Pd2Ni3In2 in C2/m by HSEsol → volume 13.9 Å³/atom
NpFe2 in Fd-3m by r2SCAN (remark: doubtful: the run may have ended in a false, metastable or unconverged electronic or spin state) → volume 15.2 Å³/atom; vs experiment: volume 15.19 Å³/atom (diffraction)